Simulation summary

When cubic barium lutetium tantalate (Ba2LuTaO6) (Fm-3m, no. 225) is calculated with SCAN+rVV10, the volume is 14.6 Å3/atom.
When Ag3Zn5 (Cmmm) is calculated with DFT-r2SCAN, the volume is 15.2 Å3/atom.
We ran GFN1-xTB (tight binding) on TiSi3C4 (P3m1) (+2.4% uniaxial strain along [0001]) and found that its volume is 11.5 Å3/atom.
Experiment gives Mg2NF (I41/amd) at ambient pressure a volume of 11.00 Å³/atom (diffraction). When Mg2NF (I41/amd) (at 5 GPa) is calculated with PET-OMat-S+D3(BJ) (machine-learned potential), the volume is 10.4 Å3/atom.